First-principles data

Within r2SCAN, Au₂Ge₃Si₂ [No. 51] is found to have a volume of 21 Å³ per atom.
Ca₂ZnGa [No. 11] was studied in r2SCAN, where its density equals 3.45 g/cm³, its energy above competing phases equals 15 meV/atom, its cohesive energy equals 2.51 eV/atom and its states at Fermi level equals 0.58 per eV per atom.
Within HSE06, Mg7Cd8Zn16SnTe32 [P-42m] is found to have a computed band gap of 1.1 eV.
Within r2SCAN, BaNb₃O₆ [No. 71] is found to have a formation energy of -2.8 eV per atom.
FePt₈ [No. 139] was studied in r2SCAN, where its density equals 19.86 g/cm³, its energy above competing phases equals -17 meV/atom, its cohesive energy equals 5.71 eV/atom and its states at Fermi level equals 0.83 per eV per atom.
K₂NaSiH₃S₂ [No. 108] was studied in HSEsol, where its computed band gap equals 4.3 eV.
Within r2SCAN, the (10-11) facet of KCuMgSnS₄ [No. 144] is found to have a surface energy of 0.4 J/m².
The (0001) surface of Ga2Ti4N3 [R-3m] (sites: 2) was studied in RPA, on RPBE's structures, where its adsorption energy of CO in the RPA equals 0.00 eV.
Within learned potential, on a structure that it relaxed and DFT didn't, the (001) facet of ZnHfTe [No. 129] (slab: large) is found to have an adsorption energy of H by a learned potential, on a structure that it relaxed and DFT didn't of -0.22 eV, an adsorption energy of S by a learned potential, on a structure that it relaxed and DFT didn't of 0.58 eV and an adsorption energy of H less that of S by a learned potential, on a structure that it relaxed and DFT didn't of -0.80 eV.
Within HSE06, SrCaMg₄N₄ [No. 11] is found to have a magnetic moment of 0.0 μB per atom.
Within HSE06, tellurium trioxide [No. 62] is found to have a computed least direct gap of 2.95 eV and a computed band gap with spin-orbit coupling of 2.93 eV. As measured, TeO3 (R-3c) has a band gap of 3.1 eV (reanalysis of a published diffuse reflectance spectrum).
Within r2SCAN, NaLi₂Sc₆W₉Mo₄ [No. 123] is found to have a mean surface energy of the equilibrium shape of 0.67 J/m², a share of the equilibrium shape on its main form of face of 79 %, a flatness of the equilibrium shape of 7.02, an elongation of the equilibrium shape of 1, a sphericity of the equilibrium shape of 0.52 and a formation energy of a 5 nm particle of 0.231 eV per atom.
Within r2SCAN, Li2LaSiN3 [C2/m] is found to have a volume of 14 Å³ per atom.
Within r2SCAN, LaIr₂Al₉ [No. 191] is found to have a formation energy of -0.6 eV per atom.
Within a fit to the RPA's screening (on r²SCAN's bands), MgCdGe₂N₄ [No. 7] is found to have an inverse range of the screening of 1.39 Å⁻¹.
Within r2SCAN, the (103) facet of Ge₂Si [No. 51] is found to have a surface energy of 1.3 J/m².
Within r²SCANh, Y8AgIn7O24 [P-1] is found to have a computed band gap of 1.6 eV.
InAlSb₂ [No. 122] (start: r²SCAN) was studied in GW (G0W0 from r²SCAN), where its computed band gap equals 1.4 eV.
T′-La2CuO4 [I4/mmm] was studied in r²SCAN+U, where its bulk modulus equals 138 GPa. As measured, La2CuO4 (Cmce) has a bulk modulus of 122 GPa (ceramic, corrected to zero porosity).
MgSiAs2 [Pna21] was studied in r2SCAN, where its density equals 3.57 g/cm³, its energy above competing phases equals -18 meV/atom and its cohesive energy equals 3.45 eV/atom.
Li₃Sr₄CuAs₄ [No. 194] was studied in r²SCAN+rVV10, where its formation energy equals -1.1 eV per atom.
Within GW (G0W0 from r²SCAN), CaBe₂N₂ [No. 127] (start: r²SCAN) is found to have a computed band gap of 3.1 eV.
Interstitial He in Lu3RuC [P4/mmm] was studied in r2SCAN, where its change of the cell's net moment with one He atom added equals 0.00 μB.
Sr₄SiTeSe [No. 24] was studied in r2SCAN, where its volume equals 33 Å³ per atom.
Within r2SCAN, the (100) facet of LiAuO₂ [No. 12] (remark: perhaps lowered by a distortion) is found to have a surface energy of 0.4 J/m².
Mg₂ZnBeTe₄ [No. 31] was studied in r²SCAN+rVV10, where its volume equals 29 Å³ per atom.
The (110) facet of PtGa [No. 198] was studied in r2SCAN, where its surface energy equals 1.3 J/m².
Within r2SCAN, rhodium metal is found to have a formation energy of 0.0 eV per atom.
The (11-20) surface of InAlSe3 [P61] (against: water) was studied in r²SCAN+rVV10 (remark: about 0.4 eV less on a face of like energy), where its semilocal ionisation energy equals 6.21 eV and its semilocal electron affinity equals 4.05 eV.
WTc4CoIr2 [Amm2] was studied in r2SCAN, where its formation energy equals -0.1 eV per atom.
Within HSE06, Hf3Zr3Mo4N6S8Br4F2 [R3] is found to have a computed least direct gap of 2.27 eV.
Within HSE06, Pa₂N₃F [No. 132] is found to have a computed least direct gap of 2.76 eV and a computed band gap with spin-orbit coupling of 2.56 eV.